1. SrMg<sub>2</sub>As<sub>2</sub> in P-3m1, +3% uniaxial strain along [0001]: B3LYP computed smallest direct gap 2.739 eV
2. CuIn<sub>4</sub>AlSe<sub>8</sub> in P-42m: MS2 computed smallest direct gap 0.579 eV
3. AlB<sub>4</sub>N<sub>5</sub> in I-4m2, -1.5% biaxial strain in the (001) plane: M06-2X computed smallest direct gap 8.272 eV
4. wurtzite cadmium monosulfide, +1% uniaxial strain along [0001]: HSE06 computed smallest direct gap 1.958 eV; vs experiment: unstrained CdS (greenockite, P63mc): band gap 2.4 eV
5. Sc<sub>2</sub>S<sub>2</sub>O<sub>6</sub>ClF in Pm: HSEsol computed smallest direct gap 5.474 eV
6. wolframite-type scandium orthoniobate in P2/c, +2% biaxial strain in the (001) plane: r²SCAN computed smallest direct gap 4.011 eV; vs experiment: unstrained ScNbO4 (monoclinic wolframite-type, P2/c): band gap 4.8 eV (powder, UV-vis diffuse reflectance)
7. In3GaAlN5 in R3m: r²SCAN computed smallest direct gap 0.560 eV
8. PbTi<sub>2</sub>O<sub>5</sub> in Pmmn, on the lattice of CaTi2O5: HSE06 computed smallest direct gap 3.493 eV
9. Mg<sub>2</sub>HgSTe<sub>2</sub> in Imm2: GW (G0W0 from HSE06) computed smallest direct gap 2.236 eV
10. zinc-blende ZnTe, +1.6% uniaxial strain along [111]: LDA computed smallest direct gap 1.215 eV; vs experiment: unstrained ZnTe (F-43m): band gap 2.26 eV (298 K)
11. CaOsRuO6 in P312, on the lattice of SrOsRuO6: HSE06 (remark: doubtful) computed smallest direct gap 1.611 eV, largest single-site spin moment (m<sub>max</sub>) 2.050 μ_B
12. InAl<sub>4</sub>SbAs<sub>4</sub> in R3m, -1% biaxial strain in the (11-20) plane: r²SCAN computed smallest direct gap 1.089 eV
13. half-Heusler TiIrSb, at 2 GPa: TASK computed smallest direct gap 2.188 eV; vs experiment: TiIrSb (F-43m) at ambient pressure: smallest direct gap 2.4 eV (powder, diffuse reflectance)
14. ZnHgO2 in C2/c: DD-PBE0 computed smallest direct gap 2.279 eV
15. Ag<sub>2</sub>CdGeSe<sub>3</sub>Te in Cm, -0.8% biaxial strain in the (010) plane: HSE06 computed smallest direct gap 0.743 eV, strain energy 0.849 meV/atom, ⟨σ<sub>∥</sub>⟩ (tension positive) -0.608 GPa
16. cubic cadmium(II) selenide in F-43m: GGA-PBEsol computed smallest direct gap 0.475 eV; vs experiment: band gap 1.7 eV (zincblende, 300 K)